{"formula": "tetragonal Zr2Cu", "xc": "DFT-r2SCAN", "volume [Å³ per atom]": 19.3, "experimental value": "volume 19.33 Å³/atom (diffraction)"}
{"formula": "MgPdPt2O6 (magnesium palladium platinum oxide)", "sg": "#65", "xc": "DFT-r2SCAN", "mean Bader charge (Mg) [e]": 1.77, "mean Bader charge (Pd) [e]": 0.95, "mean Bader charge (Pt) [e]": 1.60, "mean Bader charge (O) [e]": -0.99}
{"formula": "ZnTa2(P2O7)3", "sg": "#14", "xc": "DFT-r2SCAN", "nearest neighbours (P–O) [Å]": 1.47, "nearest neighbours (Ta–O) [Å]": 1.95, "nearest neighbours (Zn–O) [Å]": 2.03}
{"formula": "TlIO2Cl2", "sg": "#63", "xc": "DFT-r2SCAN", "r2SCAN gap without the coupling [eV]": 1.57}
{"formula": "intermetallic MnPd9Ag2", "sg": "#123", "xc": "DFT-r2SCAN", "field gradient Vzz (Mn) [×10²¹ V/m²]": -0.38, "field gradient's asymmetry (Mn)": 0.00, "quadrupole coupling size (Mn) [MHz]": 3.05, "highest NQR line (Mn) [MHz]": 0.914, "field gradient Vzz (Ag) [×10²¹ V/m²]": 0.37, "field gradient's asymmetry (Ag)": 0.00}
{"formula": "CrUSe3 (chromium uranium selenide)", "sg": "#62", "xc": "DFT-r2SCAN", "bulk over shear modulus": 2.19, "longitudinal sound speed [km/s]": 3.86, "transverse sound speed [km/s]": 2.06, "mean sound speed [km/s]": 2.30, "Debye temperature [K]": 242, "minimum lattice thermal conductivity [W/(m K)]": 0.55}
{"formula": "VOF", "sg": "Pnma", "xc": "r2SCAN+U", "mean electron mass [electron masses]": 2.50}
{"formula": "Sr8Ag2P (strontium silver phosphide)", "sg": "#12", "xc": "r2SCAN+rVV10", "magnetisation [T]": 0.021, "spin polarisation at Fermi level [%]": -19}